Simulation summary

Compound; Symmetry; System; Theory; Remark; Result; experiment
K4PdPtS4; #8; -; PET-OMat-S (machine-learned potential); -; mean atomic volume 25.6 Å3/atom; -
1T-NbTe2; -; P = 0.5 GPa; optB86b-vdW; -; "density of states within about 0.2 eV of the Fermi energy 0.689 states/eV per atom; average vF 4.298 10⁵ m/s"; -
Na2BaSiTe4; #121; -; BLYP; doubtful; "direction-averaged optical dielectric constant 5.844; directionally averaged long-wavelength refractive index 2.417"; -
YAlF6; Fm-3m; -; HSE06 hybrid DFT; -; theoretical direct band gap 9.560 eV; -
TaNb5; #12; -; HSE06 hybrid DFT; -; lowest zone-center optical phonon frequency (negative if imaginary) 91.90 cm^-1; -
Zr5AlC2; #187; -; r2SCAN meta-GGA; -; bulk resistivity at room temperature 56.0 μΩ-cm; -
MgTi2Rh3; #123; -; r2SCAN meta-GGA; -; ρλ product along [001] 46.09 10⁻¹⁶ Ω m²; -
SrSnO3; #12; -; vdW-DF; -; mean atomic volume 16.3 Å3/atom; SrSnO3 (Pnma): volume = 13.07 Å³/atom (diffraction)